Simulation summary

Compound	Symmetry	Case	measured	Theory	Volume [Å3/atom]
rhombohedral ordered Ge0.9Si0.1	R3m, rhombohedral	(0001)-plane biaxial strain: -0.5%	-	DFT (PBE)	23.5
In4TeSe2S	Cm	-	-	DFT (PBE)	29.6
IrMn	C2/m	-1.5% biaxial strain in the (001) plane	unstrained IrMn (P4/mmm): volume 13.53 Å³/atom (diffraction)	DFT (PBEsol)	12.7
tetragonal Ba2HfZrO6	P4/mmm, tetragonal	uniaxial strain ∥ [001]: +0.75%	-	DFT (PBEsol)	14.6
AlBN2	P-6m2	-	-	PBE+D3(BJ)	12.2
monoclinic MgZn2S3	Cm, monoclinic	ordered Imm2 structure	-	r2SCAN meta-GGA	20.5
trigonal In2AlBi3	P3m1, trigonal	-	-	DFT-LDA	34.6
body-centered cubic rubidium	-	-	volume 88.56 Å³/atom (90 K, diffraction)	revPBE	76.9
monoclinic Sn2Pb3SSe4	Cm, monoclinic	-	-	DFT (PBEsol)	27.1
orthorhombic molybdenum trisulfide	Imma, orthorhombic	-	-	vdW-DF-C09	18.5
tetragonal TaRhIr2	P4/mmm, tetragonal	-	-	SevenNet-0 (machine-learned potential)	15.0
tetragonal bismuth oxyselenide	I4/mmm, tetragonal	-	volume 18.49 Å³/atom (diffraction)	r²SCAN+D4	18.5
tetragonal Sr2SnTiO6	I4/m, tetragonal	-	-	DFT (PBEsol)	12.5
InTe	C2/m	-	InTe (Fm-3m): volume 29.22 Å³/atom (diffraction)	PBE+D3(BJ)	30.2
MgCdZnO3	P3m1	-	-	DFT (PBEsol)	10.7
hexagonal WSTe	P6_3mc, hexagonal	-	-	DFT-LDA	20.2
In3P2As	I-4m2	-0.8% biaxial strain in the (100) plane	-	DFT (PBEsol)	26.0
cubic lead(II) oxide	Fm-3m, cubic	-	PbO (P4/nmm): volume 19.84 Å³/atom (diffraction)	DFT (PBE)	18.3
orthorhombic W2MoSi6	C222, orthorhombic	uniaxial strain ∥ [001]: -1.5%	-	DFT (PBEsol)	13.2
cubic ordered Sn0.875Si0.125	P-43m, cubic	-	-	r²SCAN+rVV10	32.9
monoclinic Na3LiFeO3	Cc, monoclinic	-	-	PBE+U	14.1
tetragonal ordered ZnSe0.8Te0.2	I-4m2, tetragonal	-	-	DFT (PBEsol)	23.5
rhombohedral Sn2HfZrO6	R3m, rhombohedral	-	-	AM05	14.3
tetragonal Ti2RuAl	P4/mmm, tetragonal	-	-	MACE-MPA-0 (machine-learned potential)	15.1